Calculated properties

r2SCAN gives Pt2IrO6 (P42/mnm) a ΔEf of -0.70 eV atom⁻¹. Meep, on r²SCAN with the gap of HSE06 gives CsPt2S3 (R-3m) a polarization extinction ratio (PER) of the wire grid at 193 nm of 42.7 dB and a transmission of the wire grid at 193 nm of 29 %. r2SCAN predicts that LiTaW3N6 (P6_322) has a ΔEf of -0.96 eV atom⁻¹. r²SCAN+rVV10 predicts that the Sc2TcAl (110) surface (Fm-3m) has a specific surface energy of 1.90 J m⁻². r2SCAN gives K3WN3 (Cmcm) a cell volume per atom of 19.9 Å3/atom. r2SCAN gives TaNbVIr3Ge3 (Imm2) a shear modulus of elasticity of 81 GPa and an elastic modulus of 214 GPa. r2SCAN gives the Fe2SiS4 (211) surface (P-42m) a specific surface energy of 0.61 J m⁻². r2SCAN gives Li2Ti3Pd2AuIn3 (I-4m2) a ΔEf of -0.47 eV atom⁻¹. r2SCAN predicts that Ba3V2S8 (I-43d) has a bulk modulus B0 of 23 GPa. r2SCAN gives the Co7ZnB4 (111) surface (Pmm2) a specific surface energy of 2.06 J m⁻². BSE on r²SCAN gives PF3 (P2_13) a linear dichroism in P K-edge XAS of 0.00 Mb and a redshift of the first phosphorus K-edge peak from the conduction band onset by the Bethe-Salpeter equation of 6.9 eV. r2SCAN gives DyFeB4 (Pbam) a cell volume per atom of 9.5 Å3/atom. r2SCAN predicts that AuO (I41/a) has a ΔEf of -0.08 eV atom⁻¹. r2SCAN predicts that Ni3CoO7 (P-1) has a cell volume per atom of 8.8 Å3/atom. r2SCAN predicts that Mo4ReN3 (P3m1) has a shear modulus of elasticity of 168 GPa and an elastic modulus of 435 GPa. r2SCAN predicts that spinel CdAl2S4 (Fd-3m) has a cell volume per atom of 19.5 Å3/atom. When CdAl2S4 (I-4) is measured, the volume is 22.82 Å³/atom (diffraction). PBEsol predicts that ScOs4B4 (I4_1/acd) has a bulk modulus B0 of 298 GPa. HSE06 gives LiGa2Al4SnAs7 (R3m) an aa component of the lattice thermal conductivity tensor at room temperature (phonon Boltzmann equation, DFT-HSE06) of 22.72 W/mK, a phononic thermal conductivity κph parallel to the crystallographic b axis at room temperature from the BTE at the HSE06 level of 22.72 W/mK, a lattice thermal conductivity along the c axis at room temperature (BTE, HSE06) of 2.77 W/mK, a Λ at κ_cum/κL = 0.5 (HSE06 phonon BTE, 300 K) of 93.6 nm, a HSE06-BTE average κ_lat at room temperature with no isotope scattering of 16.38 W/mK and a four-phonon scattering fraction for heat-carrying phonons at room temperature (BTE, HSE06) of 13.2 %. r2SCAN gives Mg3Bi2 (P4_2/nmc) a net magnetization of 0.00 μB/atom. r²SCAN+rVV10 predicts that Ba2AuP (P21/m) has a computed Eg of 0.82 eV. r²SCAN+U predicts that alpha-VO(SO4) (P4/n) has a bulk modulus B0 of 56 GPa. r2SCAN predicts that LaBiTeO6 (P2_12_12_1) has a cell volume per atom of 14.9 Å3/atom. the Bethe-Salpeter equation (on r²SCAN's bands) gives Rb3SbF6 (P21/c) (gap: G0W0) a BSE binding energy of the lowest singlet exciton of 1.971 eV, a splitting between the lowest singlet and the lowest bright exciton of 0.000 meV, an energy difference ΔE between the first non-dark singlet state and the lowest singlet state of 0.000 meV, a total oscillator strength of the first bright excitonic transition of 0.74 per nm³, a polarization-maximized oscillator strength of the lowest bright excitonic transition of 2.2 per nm³ and a singlet–triplet exchange splitting of the lowest exciton of 1430.7 meV. r2SCAN gives Sr10(AsO4)6(O2) (P-3) a D_calc of 4.54 g cm⁻³, a formation energy ΔEcp relative to the most competing phases of -5 meV/atom and an atomization energy per atom of 5.09 eV atom⁻¹.